{"formula": "Cu6Sn5", "sg": "C2/c", "xc": "AM05", "formation energy from the elements [eV per atom]": -0.1, "experiment": "formation enthalpy -77.4 kJ/mol (η', 298 K)"}
{"formula": "Ag8GeS6", "sg": "Pna21", "xc": "revTPSS", "remark": "it relaxed far from the starting structure", "formation energy from the elements [eV per atom]": -0.1, "experiment": "formation enthalpy -288 kJ/mol, or -0.199 eV per atom (at 298 K, by electromotive force measurements)"}
{"formula": "RhSb3", "sg": "Im-3", "xc": "PBE", "formation energy from the elements [eV per atom]": -0.4, "experiment": "formation enthalpy -135.2 kJ/mol (powder, high-temperature direct synthesis calorimetry)"}
{"formula": "chalcopyrite CuInS2", "sg": "I-42d", "xc": "PBE", "formation energy from the elements [eV per atom]": -0.5, "experiment": "formation enthalpy -221.7 kJ/mol"}
{"formula": "defect chalcopyrite Ga2S4Zn", "sg": "#82", "xc": "optB88-vdW", "formation energy from the elements [eV per atom]": -0.8}
{"formula": "FeO3Tb", "sg": "#62", "xc": "BLYP", "formation energy from the elements [eV per atom]": -2.5, "experiment": "formation enthalpy -1384 kJ/mol (compiled experimental thermochemistry)"}
{"formula": "CrB-type PdZr", "xc": "HSEsol", "formation energy from the elements [eV per atom]": -0.8, "experiment": "PdZr (Cm): formation enthalpy -122.6 kJ/mol (high-temperature mixing calorimetry at 1400 K)"}
{"formula": "orthorhombic CaCl2", "sg": "#58", "xc": "optB88-vdW", "formation energy from the elements [eV per atom]": -2.7, "experiment": "formation enthalpy -2.7 eV/atom (298 K)"}
{"formula": "tetragonal LaOCl", "sg": "P4/nmm", "xc": "MS2", "formation energy from the elements [eV per atom]": -3.3, "experiment": "formation enthalpy -1014 kJ/mol (powder, average of published experimental values)"}
{"formula": "monoclinic NaS2Sb", "sg": "#15", "xc": "revPBE+D3", "formation energy from the elements [eV per atom]": -0.8}
{"formula": "I3PbTl", "sg": "#63", "xc": "r2SCAN+rVV10", "formation energy from the elements [eV per atom]": -0.7}
{"formula": "Co2MnSn", "sg": "#225", "xc": "AM05", "formation energy from the elements [eV per atom]": -0.1, "experiment": "formation enthalpy -62.41 kJ/mol (powder, 298 K, high-temperature direct synthesis calorimetry)"}
{"formula": "orthorhombic GaLaO3", "sg": "#62", "xc": "HSEsol", "formation energy from the elements [eV per atom]": -2.9}
{"formula": "Li2SO4·H2O", "sg": "#4", "xc": "PBE+D3", "formation energy from the elements [eV per atom]": -1.7, "experiment": "formation enthalpy -1734 kJ/mol for Li2SO4(H2O) (monoclinic)"}
{"formula": "AlCV2 MAX phase", "sg": "#194", "xc": "PBEsol", "formation energy from the elements [eV per atom]": -0.6, "experiment": "formation enthalpy -188.3 kJ/mol, or -0.4879 eV/atom (298 K, from measured equilibrium temperature)"}
{"formula": "B35 FeGe", "xc": "rev-vdW-DF2", "formation energy from the elements [eV per atom]": -0.1}